First-principles data

formula & space group & system & theory & remark & result & lab value \\
\hline
Ga5H9 & I4mm & - & GW (G0W0@PBEsol) & - & theoretical smallest valence-to-conduction band gap at the same k-point 4.447 eV; 50th-percentile optical transition energy 7.431 eV & - \\
hexagonal Rb1 Se2 Yb1 & No. 194 & using the KYbSe2 cell parameters & DFT-HSE06 & 4f levels left out & theoretical smallest valence-to-conduction band gap at the same k-point 3.679 eV & - \\
C6H4BrNO & P21 & - & CAM-B3LYP & - & theoretical smallest valence-to-conduction band gap at the same k-point 5.609 eV & - \\
rhombohedral La1 O6 Sn2 Ta1 & No. 148 & - & DFT-r2SCAN & - & theoretical smallest valence-to-conduction band gap at the same k-point 3.038 eV & - \\
W2S3Se & R3m & -1.2% biaxial strain in the (0001) plane & rVV10 & - & theoretical smallest valence-to-conduction band gap at the same k-point 1.777 eV & - \\
trigonal Cd2 Hg2 S1 Te3 & No. 156 & ε_biax = +0.5% in the (0001) plane & PBE0-1/3+SOC & - & theoretical smallest valence-to-conduction band gap at the same k-point 1.075 eV; ΔE vs. the undeformed cell 0.395 meV per atom; mean biaxial stress (tension positive) 0.397 GPa & - \\
rock-salt lead telluride & No. 225 & - & HISS & - & theoretical smallest valence-to-conduction band gap at the same k-point 1.271 eV & smallest direct gap 0.32 eV (rocksalt, 300 K, direct) \\
Ga4Al4TeSe7 & P3m1 & -0.75% biaxial strain in the (0001) plane & HSE06+D3(BJ) & - & theoretical smallest valence-to-conduction band gap at the same k-point 1.861 eV & - \\
monoclinic Hf1 S1 Se7 Sn3 & No. 8 & -0.5% [010] uniaxial strain & GW (G0W0@r²SCAN) & - & theoretical smallest valence-to-conduction band gap at the same k-point 1.110 eV & - \\
monoclinic B3 Ca5 F1 O9 & No. 8 & applied [100]–[010] shear of +6.75% & DFT-PBEsol & - & theoretical smallest valence-to-conduction band gap at the same k-point 4.341 eV & - \\
c-silicon & - & - & GW (G0W0@PBE) & - & theoretical smallest valence-to-conduction band gap at the same k-point 3.208 eV & smallest direct gap 3.3 eV (approximate direct optical transition threshold) \\
orthorhombic Mo1 O8 Ta2 & No. 35 & - & GW (G0W0@PBE) & - & theoretical smallest valence-to-conduction band gap at the same k-point 2.763 eV; 50th-percentile optical transition energy 6.827 eV & - \\
triclinic C4H6N2O4 & No. 2 & - & PBE0 & - & theoretical smallest valence-to-conduction band gap at the same k-point 5.591 eV & - \\
C20H10N2 & P-1 & at 2 GPa & SCC-DFTB+LJ (tight binding) & - & theoretical smallest valence-to-conduction band gap at the same k-point 1.409 eV & - \\
monoclinic Cd1 Li2 S2 Se2 Si1 & No. 9 & +1.5% biaxial strain parallel to (001), zero out-of-plane strain & HSE12 & - & theoretical smallest valence-to-conduction band gap at the same k-point 3.233 eV & - \\
C4H5N3O2 & P1 & at 6 GPa & RS-DDH & - & theoretical smallest valence-to-conduction band gap at the same k-point 3.922 eV & - \\
monoclinic N8 Si5 Sn1 & No. 6 & - & DD-RSH-CAM & - & theoretical smallest valence-to-conduction band gap at the same k-point 5.687 eV; 50th-percentile optical transition energy 12.07 eV & - \\
KNa2Cl3 & P-3m1 & - & DFT-PBEsol & - & theoretical smallest valence-to-conduction band gap at the same k-point 4.954 eV & - \\
hexagonal Xe (xenon) & No. 194 & at 2 GPa & HSE06+D3 & - & theoretical smallest valence-to-conduction band gap at the same k-point 7.530 eV & Xe (Fm-3m) at ambient pressure: band gap 9.3 eV (exciton series limit in absorption and reflection) \\
Al8As3Sb5 & R3m & R3m order with 38% unlike pairs & DFT-r2SCAN & - & theoretical smallest valence-to-conduction band gap at the same k-point 0.759 eV & - \\
rhombohedral As1 Cs5 Li1 Sb1 & No. 160 & - & DFT-HSE06 & - & theoretical smallest valence-to-conduction band gap at the same k-point 1.668 eV; hole effective mass (harmonic mean over directions) 1.083 m_0 & - \\
tetragonal tungsten trioxide & No. 129 & - & HSE06@PBE & - & theoretical smallest valence-to-conduction band gap at the same k-point 2.209 eV & WO3 (P21/c): smallest direct gap 3.5 eV (direct optical gap, photoelectrochemical) \\
rhombohedral Al3 O7 P1 & No. 160 & - & evGW@r²SCAN & - & theoretical smallest valence-to-conduction band gap at the same k-point 9.310 eV & - \\
triclinic Br6 Pd1 Se2 & No. 2 & - & HSE06+D3 & - & theoretical smallest valence-to-conduction band gap at the same k-point 2.572 eV; Voigt–Reuss–Hill shear modulus 4.05 GPa; VRH-averaged elastic modulus E 10.31 GPa; ν_VRH 0.274 & - \\
triclinic C10H8Br2F2Sb2Pt & No. 2 & - & DFT (LDA) & - & theoretical smallest valence-to-conduction band gap at the same k-point 0.355 eV & - \\
monoclinic C8H18N4O6 & No. 14 & at 0.5 GPa & N12 & - & theoretical smallest valence-to-conduction band gap at the same k-point 3.804 eV & - \\
orthorhombic In2Te5 (diindium pentatelluride) & No. 36 & - & DFT-HSE06 & - & theoretical smallest valence-to-conduction band gap at the same k-point 1.495 eV & - \\
wurtzite-stannite copper zinc silicon selenide & - & - & DFT (LDA) & - & theoretical smallest valence-to-conduction band gap at the same k-point 0.527 eV & smallest direct gap 2.35 eV (wurtz-stannite, 300 K) \\
monoclinic Bi3 Lu1 Mo4 N12 & No. 5 & - & DFT-r2SCAN & - & theoretical smallest valence-to-conduction band gap at the same k-point 1.377 eV & - \\
triclinic C9H8BrNO & No. 2 & - & CAM-B3LYP & - & theoretical smallest valence-to-conduction band gap at the same k-point 7.070 eV & - \\
Al2Se3 & Pna21 & - & DFT-HSE06 & - & theoretical smallest valence-to-conduction band gap at the same k-point 1.875 eV & Al2Se3 (defect wurtzite, P63mc): band gap 3.1 eV (300 K) \\
orthorhombic Y2S3 (yttrium sulfide) & No. 70 & - & DFT-HSE06 & - & theoretical smallest valence-to-conduction band gap at the same k-point 2.807 eV & Y2S3 (monoclinic, P21/m): band gap 2.58 eV \\